Simulation summary

When ordered In$_{0.5}$Al$_{1.5}$O$_{3}$ (No. 146) is calculated with GW (G₀W₀@PBE), the calculated minimum direct energy gap is 5.969 eV. When unstrained AlSb (F-43m) is measured, the smallest direct gap is 2.3 eV. We ran PBE on aluminium antimonide (AlSb) (No. 216) (-4.5% biaxial strain in the (001) plane) and found that its calculated minimum direct energy gap is 1.443 eV.